Simulation summary

1. Zr₂N₂O (space group P2₁/m, #11), initial structure: P21/m: r2SCAN volume per atom 13 Å³ per atom
2. FeCoNi (space group Imm2), -0.5% uniaxial strain along [010]: PBEsol volume per atom 11 Å³ per atom
3. Ga₄Al₂N₃As₃ (space group P3m1, #156), biaxially strained by -1% in the (0001) plane: r2SCAN volume per atom 16 Å³ per atom
4. nickel titanium (TiNi) (space group Pmma, #51), at 9 GPa: CHGNet 0.3.0 (machine-learned potential) volume per atom 13 Å³ per atom [observed: TiNi (P21/m) at ambient pressure: volume = 13.69 Å³/atom (diffraction)]
5. ordered WSe₀.₂₅Te₁.₇₅ (space group P3m1, #156), -1% axial strain in the [1-100] direction: rev-vdW-DF2 volume per atom 25 Å³ per atom
6. Sn5Ge4Si (space group Cm), +3% uniaxial strain along [010]: GFN1-xTB (tight binding) volume per atom 28 Å³ per atom
7. Mg₂AsCl (space group P3m1, #156): PBE volume per atom 24 Å³ per atom
8. ordered Mg₀.₅Zn₀.₅O (space group Pmn2₁, #31), +1.5% axial strain in the [001] direction: MACE-MPA-0 (machine-learned potential) volume per atom 12 Å³ per atom
9. Ta3S4 (space group C2/m), +1% uniaxial strain along [100]: PBE volume per atom 18 Å³ per atom
10. Fe₂Co₃Ni₃ (space group P-4m2, #115): EAM (force field) volume per atom 11 Å³ per atom
11. Sr₂ScTaO₆ (space group Pmm2, #25): SevenNet-l3i5 (machine-learned potential) volume per atom 14 Å³ per atom
12. Cd₂HgSe₃ (space group P3m1, #156): PBEsol volume per atom 29 Å³ per atom
13. Ni₂GaAs (space group Pmn2₁, #31): r2SCAN volume per atom 13 Å³ per atom
14. Hg₄Zn₂Se₃Te₃ (space group Pm, #6), biaxially strained by +1% in the (100) plane: PBEsol volume per atom 30 Å³ per atom
15. ordered Mg₀.₂₅Cd₀.₂₅Hg₀.₅Te (space group Pmm2, #25): PET-MAD-S 1.6 (machine-learned potential) volume per atom 35 Å³ per atom
16. NiCuIn (space group P3m1, #156): MACE-MPA-0 (machine-learned potential) volume per atom 15 Å³ per atom
17. LiSbO2 (space group P4mm), +1.6% uniaxial strain along [110]: LDA volume per atom 14 Å³ per atom
18. CdZnSe2 (space group P3m1): SevenNet-l3i5+D3(BJ) (machine-learned potential) volume per atom 26 Å³ per atom
19. wurtzite gallium(III) nitride: r2SCAN volume per atom 11 Å³ per atom [observed: volume = 11.52 Å³/atom (diffraction)]
20. Nb4AsP3 (space group Cm): LDA volume per atom 16 Å³ per atom
21. ZnB4Sn (space group Pmmm): optB88-vdW volume per atom 11 Å³ per atom
22. Rb₂Pd₃Se₄ (space group Fddd, #70): PBEsol volume per atom 26 Å³ per atom
23. MgPbF₆ (space group P4/mmm, #123), at 4.5 GPa: r2SCAN volume per atom 17 Å³ per atom [observed: MgPbF6 (R-3) at ambient pressure: volume = 13.88 Å³/atom (diffraction)]
24. ordered AlAs₀.₅P₀.₅ (space group P-4m2, #115), -1.5% axial strain in the [110] direction: MACE-MPA-0 (machine-learned potential) volume per atom 22 Å³ per atom
25. La2ScAlO6 (space group P4/mmm), at 3 GPa: PBEsol volume per atom 12 Å³ per atom
26. Pb2Al (space group I4/mmm): PBE volume per atom 27 Å³ per atom
27. Sb4GaVO10 (space group Cm): PET-MAD-S 1.6 (machine-learned potential) volume per atom 15 Å³ per atom
28. Nb2CN (space group R-3m), -0.8% uniaxial strain along [0001]: PBE volume per atom 11 Å³ per atom
29. yttrium tantalate (YTaO₄) (space group P2₁, #4), biaxially strained by +0.8% in the (001) plane: PBE volume per atom 12 Å³ per atom [observed: unstrained YTaO4 (P2/c): volume = 12.21 Å³/atom (diffraction)]
30. Pt₃Zn₃AlIn (space group Amm2, #38): MACE-MPA-0 (machine-learned potential) volume per atom 16 Å³ per atom
31. Ti₅Al₂C₃ MAX phase, biaxially strained by -1% in the (10-10) plane: PET-MAD-S 1.6 (machine-learned potential) volume per atom 13 Å³ per atom
32. CoCu (space group P3m1, #156), biaxially strained by +1% in the (0001) plane: MEAM (force field) volume per atom 12 Å³ per atom